DFT results

PET-OMat-S (machine-learned potential) gives Ag2SrSnS4 (No. 12) a lowest optical phonon at the zone centre (negative if imaginary) of 45.82 cm⁻¹.
rev-vdW-DF2 gives SnGeSe2 (Pmn21) (-2.25% biaxial strain in the (010) plane, other dimensions held) an energy relative to the unstrained cell of 8.273 meV/atom and a mean in-plane stress, positive in tension of -2.373 GPa.
DFT-PBE gives InGa3N4 (P-6m2) (on the lattice of InAl3N4) a hole mass (harmonic mean over directions) of 0.613 m_e.
DFT-PBEsol gives Zn2VGe2 (No. 44) (remark: doubtful: the run may have ended in a false, metastable or unconverged electronic or spin state) a magnetic moment of 0.2 μB per atom.
SevenNet-0+D3(BJ) (machine-learned potential) gives ordered Al2Sn0.5Si0.5O5 (No. 38) a lowest optical phonon at the zone centre (negative if imaginary) of 135.2 cm⁻¹.
DFT-PBEsol gives Pr2CN2O2 (No. 164) (uniaxial [11-20] strain of +1.5%, laterally clamped) a magnetic moment of 0.6 μB per atom.
GLLB-SC gives ordered In0.5Al0.5Sb (No. 156) (uniaxial [11-20] strain of +2%, laterally clamped) an electron effective mass of 0.06 electron masses.
optB88-vdW gives WSSe (No. 187) (remark: doubtful: it includes the strain energy of another functional's geometry) a formation energy of -0.8 eV per atom.
RPBE predicts that a sheet of ordered GaSe0.5S0.5 (under an in-plane biaxial strain of +0.5%) has an energy relative to the unstrained cell of 0.448 meV/atom and a mean in-plane stress, positive in tension of 0.442 N/m.
PBE+U gives hafnium(IV) silicate (HfSiO4) (No. 216) a volume of 24 Å³ per atom. Experiment gives HfSiO4 (I41/amd) a volume of 10.73 Å³/atom (diffraction).
SCAN predicts that titanium(III) oxyfluoride (TiOF) (No. 166) (+1% (0001) biaxial strain) has a magnetic moment of 0.3 μB per atom.
DFT-PBE gives HfNbTi2O8 (No. 6) a volume of 12 Å³ per atom.
SevenNet-0 (machine-learned potential) predicts that MnVAs2 (No. 164) (remark: without LO-TO splitting) has a highest zone-center phonon of 252 cm⁻¹.
DFT-PBEsol predicts that fluorite-type cobalt disilicide (remark: without LO-TO splitting) has a highest zone-center phonon of 344 cm⁻¹.
PET-OMAD-S (machine-learned potential) predicts that Sr2InVS6 (Pmm2) has a bulk modulus of 49 GPa.
GLLB-SC gives a sheet of W3S5Se an electron effective mass of 0.30 electron masses.
PBE+D3(BJ) predicts that LiHgB2C2 (No. 164) (pressurized to 2 GPa) has a density of states within about 0.2 eV of the Fermi level of 0.235 states/eV per atom.
DFT-PBEsol gives ordered Sn0.5Ge0.5O2 (No. 65) a calculated band gap of 0.5 eV.
LAK gives Hf2Al3C4 (P63/mmc) a density of states within about 0.4 eV of the Fermi level of 0.091 states/eV per atom.
DFT-r2SCAN predicts that FeVO3 (No. 161) (+3% biaxial strain in (0001), no Poisson relaxation) has a magnetic moment of 1.2 μB per atom. In the lab, unstrained FeVO3 (phase not stated) shows a saturation moment per atom of 0.03 μB (4.2 K, at 11 kG, weak net moment, vibrating coil magnetometer).
DFT-r2SCAN predicts that Ba2ZrSnO6 (No. 225) has a formation energy of -3.1 eV per atom.
PET-OMAD-S (machine-learned potential) gives ordered W0.75Mo0.25Ge0.25Si1.75 (No. 107) a volume of 14 Å³ per atom.
DFT-PBEsol predicts that indium gallium zinc oxide (InGaZnO4) (No. 160) (+2% biaxial strain in (0001), no Poisson relaxation) (remark: doubtful) has a hole mass (harmonic mean over directions) of 0.956 m_e.
PET-OMAD-S (machine-learned potential) predicts that NaNbS2 (No. 194) (+1.5% (10-10) biaxial strain) (remark: without LO-TO splitting) has a highest zone-center phonon of 391 cm⁻¹.
DFT-r2SCAN predicts that Ta6VC7 (No. 71) has a density of 13.34 g/cm³, a mean distance to the nearest neighbour of 2.199 Å, a lattice constant a of 3.129 Å, a lattice constant b of 4.435 Å, a lattice constant c of 21.89 Å and a mean distance from the V site to its 6 nearest neighbours of 2.187 Å.
rev-vdW-DF2 predicts that PdSeS (No. 14) (+1% [001] uniaxial strain) has a volume of 20 Å³ per atom.
SCAN predicts that α-hexaboron monoxide (-1.5% [0001] uniaxial strain) has a calculated smallest direct gap of 2.180 eV.
MACE-MPA-0+D3(BJ) (machine-learned potential) gives ordered Ba0.5Ca0.5Cu2O2 (No. 119) a lowest optical phonon at the zone centre (negative if imaginary) of -135.5 cm⁻¹.
DFT-PBEsol predicts that ordered GeS0.2Se0.4Te0.4 (No. 1) (ordered, space group Cm, 40% unlike pairs) has a calculated band gap of 0.0 eV.
PBE+D3(BJ) gives BaB6 (Pm-3m) (-3.6% biaxial strain in the (110) plane, other dimensions held) a lowest optical phonon at the zone centre (negative if imaginary) of 201.2 cm⁻¹.
HSE06@PBE gives GaAlSe3 (No. 8) a calculated smallest direct gap of 1.688 eV.
DFT-PBEsol predicts that ZrWC2 (P-6m2) (-1.2% uniaxial strain along [1-100]) has a mean transverse strain of 0.269 %.